Calculated properties

GGA-PBE run on nickeline (nickel arsenide) finished: volume per atom = 15 Å³/atom; vs measured: volume 14.07 Å³/atom (diffraction)
HSEsol run on GeSi5 in Pmma, at a pressure of 4.5 GPa finished: theoretical band gap = 1.1 eV
GW (G0W0 from PBE) run on tetragonal barium titanium oxide, biaxially strained by +1% in the (110) plane finished: theoretical band gap = 3.3 eV; vs measured: unstrained BaTiO3 (perovskite, P4mm): band gap 3.3 eV (approximate)
r²SCAN run on pre-perovskite lead titanium oxide in I4/m, biaxially strained by -2.25% in the (110) plane finished: theoretical minimum direct energy gap = 2.853 eV
PBE+D3 run on Bi3Te2S in P-3m1 (remark: without LO-TO splitting) finished: highest optical phonon frequency at Γ = 205 1/cm
GGA-PBE run on ordered Ba0.5Sr0.5TaO3 in P4/mmm, ε_[100] = +1.6%, uniaxial finished: ΔE vs. the undeformed cell = 2.666 meV/atom, σ_uniaxial (tensile > 0) = 4.003 GPa
GGA-PBEsol run on ordered Cd0.875Zn0.125S0.5Te0.5 in R3m, ε_[0001] = +2%, uniaxial finished: ⟨ε_⊥⟩ = -0.636 %
r2SCAN+D3(BJ) run on WReS2Se2 in Pm finished: crystallographic density D_x = 8.570 g/cc, mean distance to the closest neighbouring atom = 2.424 Å, unit cell dimension a = 5.632 Å, b-axis length = 3.207 Å, unit cell dimension c = 12.71 Å, angle between the a and c axes of the conventional cell = 90.13 °
PET-OMat-S+D3(BJ) (machine-learned potential) run on ordered Sn0.5Ge0.5O2 in Cmmm (remark: without LO-TO splitting) finished: highest optical phonon frequency at Γ = 759 1/cm
GGA-PBEsol run on BiSbS3, sheet, -0.75% uniaxial strain in its plane, at right angles to a shortest lattice vector (remark: doubtful) finished: IP = 6.0 eV
LDA run on In2Ga2Al3P7 in I-4m2, ε_[001] = -2%, uniaxial finished: harmonic mean of the directional hole effective masses = 0.379 mₑ
r²SCAN run on WCrGe2Si2 in Amm2, biaxially strained by +2% in the (100) plane finished: theoretical band gap = 0.0 eV
GGA-PBE run on magnesia in Fm-3m, (111) plane strained biaxially by +4.5%, remaining dimensions unchanged finished: ΔE vs. the undeformed cell = 42.90 meV/atom, average in-plane normal stress (+ tensile, − compressive) = 14.46 GPa
GGA-PBE run on WTi2VO8 in C2/m, biaxially strained by +1% in the (010) plane finished: electronic density of states near the Fermi level (within about 0.4 eV) = 0.466 states/eV per atom, spin polarization around the Fermi energy = 50.99 %, maximum site-projected spin moment = 1.773 μ_B, ΔE vs. the undeformed cell = 2.234 meV/atom, average in-plane normal stress (+ tensile, − compressive) = 3.514 GPa
MACE-MPA-0 (machine-learned potential) run on Ba2ZrNbO6 in Fm-3m finished: volume per atom = 15 Å³/atom
r²SCAN run on TaHf2VC2 in Cm (remark: doubtful: it includes the strain energy of another functional's geometry) finished: formation energy = -0.6 eV/atom